Calculations on α-cobalt pyrophosphate with r2SCAN+U yield a calculated minimum direct band gap of 3.53 eV.

With HSE06, we obtain for pyroxene-type BiGaO₃ a calculated minimum direct band gap of 3.15 eV and a calculated band gap including spin-orbit coupling of 2.88 eV.

Calculations on arsenic dioxide (#62) with HSE06 yield a calculated minimum direct band gap of 5.73 eV and a calculated band gap including spin-orbit coupling of 5.53 eV.

Calculations on Ba₆SrNi₂W₃O₁₈ (#164) with HSE06 yield a calculated minimum direct band gap of 4.45 eV.

Calculations on monoclinic silver thiocyanate with HSE06 yield a calculated minimum direct band gap of 3.74 eV and a calculated band gap including spin-orbit coupling of 3.45 eV. As measured, AgSCN (C2/c) has a band gap of 3.4 eV (powder, nanostructure, diffuse reflectance).

With HSE06, we obtain for GdBeBO₄ (#1) a calculated minimum direct band gap of 6.98 eV.

Calculations on Li₂CaMgAl₂N₄ (#2) with HSE06 yield a calculated minimum direct band gap of 4.39 eV.

With HSE06, we obtain for SrTi₂O₅ (#63) a calculated minimum direct band gap of 4.95 eV and a ρ_calc of 3.42 g/cm^3.

With HSE06, we obtain for Na₂Ba₃O₄ (#166) a calculated minimum direct band gap of 3.82 eV.

Calculations on B1 lead selenide with HSE06 yield a calculated minimum direct band gap of 0.78 eV and a ρ_calc of 8.09 g/cm^3. As measured, it has a smallest direct gap of 0.29 eV (rocksalt, 300 K) and a density of 8.1 g/cm³ (300 K).

Calculations on manganese tungstate (#13) with HSE06 yield a calculated minimum direct band gap of 3.26 eV.

Calculations on Mg₂Zn₃TeS₄ (#4) with HSE06 yield a calculated minimum direct band gap of 3.51 eV and a calculated band gap including spin-orbit coupling of 3.40 eV.